{"formula": "sodium aluminum fluoride", "sg": "R3, no. 146", "xc": "r²SCAN", "theoretical density [g/cm3]": 2.93, "cohesive energy Ec [eV per atom]": 4.60, "measured": "Na3AlF6 (cryolite, monoclinic, P21/c): density = 2.97 g/cm³ (specific gravity)"}
{"formula": "BeAs2O6", "sg": "C2, no. 5", "xc": "HSE06", "calculated bandgap [eV]": 5.25}
{"formula": "NiAs2O6", "sg": "P-31m, no. 162", "xc": "r²SCAN", "calculated bandgap [eV]": 2.94}
{"formula": "elpasolite-type FeLiK2F6", "xc": "r²SCAN+U", "net magnetic moment μ [μ_B/atom]": 0.00}
{"formula": "MgPtSn", "sg": "F-43m", "xc": "r²SCAN", "net magnetic moment μ [μ_B/atom]": 0.00}
{"formula": "AsI6P", "sg": "P3, no. 143", "xc": "r²SCAN+rVV10", "theoretical density [g/cm3]": 4.51, "energy relative to competing phases [meV/atom]": 25, "cohesive energy Ec [eV per atom]": 2.02}
{"formula": "cubic CsGeI3", "sg": "Pm-3m", "xc": "r²SCAN+rVV10", "calculated bandgap [eV]": 0.46, "measured": "CsGeI3 (phase not stated): band gap = 1.63 eV (direct)"}
{"formula": "KAu3Te2", "sg": "P-3m1", "xc": "r²SCAN+rVV10", "theoretical density [g/cm3]": 7.86, "energy relative to competing phases [meV/atom]": 75, "cohesive energy Ec [eV per atom]": 3.21}
{"formula": "delafossite CuTaN2", "sg": "R-3m", "xc": "r²SCAN, harmonic", "r2SCAN frequency of the lowest optical mode at Γ (negative values denote imaginary frequencies) [cm^-1]": 68, "r2SCAN wavenumber of the highest optical mode at Γ excluding the non-analytical term [cm^-1]": 795, "lowest cell-doubling phonon frequency (r2SCAN, negative if imaginary) [cm^-1]": -77, "softest unstable phonon frequency calculated with the r2SCAN functional (negative, or 0 if there is none) [cm^-1]": -77, "highest phonon frequency calculated with r2SCAN [cm^-1]": 802}
{"formula": "Cs2ZnGeS4", "sg": "C2", "xc": "r²SCAN+rVV10", "net magnetic moment μ [μ_B/atom]": 0.00}
{"formula": "TiCaN2", "sg": "P4/nmm, no. 129", "xc": "r²SCAN", "static dielectric constant κ": 28.3}
{"formula": "RbOH·H2O", "sg": "Cmc21", "xc": "rev-vdW-DF2", "net magnetic moment μ [μ_B/atom]": 0.00}
{"formula": "bismuth oxyselenide", "sg": "I4/mmm, no. 139", "xc": "r²SCAN+rVV10", "static dielectric constant κ": 237.3, "measured": "static permittivity = 500 (single crystal, in the basal plane, infrared reflectivity fit)"}
{"formula": "Sb12B2O21", "sg": "P1, no. 1", "xc": "HSE06", "calculated bandgap [eV]": 3.39}
{"formula": "CdAlSbTe", "sg": "R3m", "xc": "r²SCAN", "ΔHf [eV per atom]": -0.40}
{"formula": "V2Ni2Al", "sg": "I4/mmm", "xc": "PBE", "transport spin polarization (negative if minority spins dominate) [%]": -6}
{"formula": "PbSb2O6-type CaSb2O6", "sg": "P-31m", "xc": "DD-RSH-CAM with spin-orbit coupling", "offset of the lowest direct gap above the band gap calculated with DD-RSH-CAM [eV]": 0.26}
{"formula": "lithium magnesium nitride", "sg": "F-43m, no. 216", "xc": "r²SCAN", "net magnetic moment μ [μ_B/atom]": 0.00}
{"formula": "Sn2HgMgNa2", "sg": "P4/mmm, no. 123", "xc": "r²SCAN+rVV10", "theoretical density [g/cm3]": 5.83, "energy relative to competing phases [meV/atom]": 60, "cohesive energy Ec [eV per atom]": 2.17, "density of states at the Fermi energy [per eV per atom]": 0.33}
{"formula": "hafnium tin carbide MAX phase", "xc": "PBEsol", "300 K nanowire resistivity for a square cross section 8 nm on a side [micro-ohm cm]": 24.8}
{"formula": "Au6CaGe2", "sg": "P4/mmm, no. 123", "xc": "r²SCAN", "width of the hyperbolic energy window [eV]": 0.00, "metric chroma (C*)": 3, "lightness L*": 82, "redness (a*)": 2, "b* (yellowness/blueness)": 2, "smallest principal plasma frequency ħω_p [eV]": 5.23}
{"formula": "CuSc3N", "sg": "R-3c, no. 167", "xc": "r²SCAN+rVV10", "theoretical density [g/cm3]": 4.38, "energy relative to competing phases [meV/atom]": -1, "cohesive energy Ec [eV per atom]": 5.34, "density of states at the Fermi energy [per eV per atom]": 0.72}
{"formula": "HgHf", "sg": "P4/nmm, no. 129", "xc": "isotropic Eliashberg theory in PBEsol", "isotropic Eliashberg Tc [K]": 3.9}
{"formula": "SnCaSr", "sg": "P4/nmm, no. 129", "xc": "r²SCAN+rVV10", "theoretical density [g/cm3]": 3.83, "cohesive energy Ec [eV per atom]": 3.31}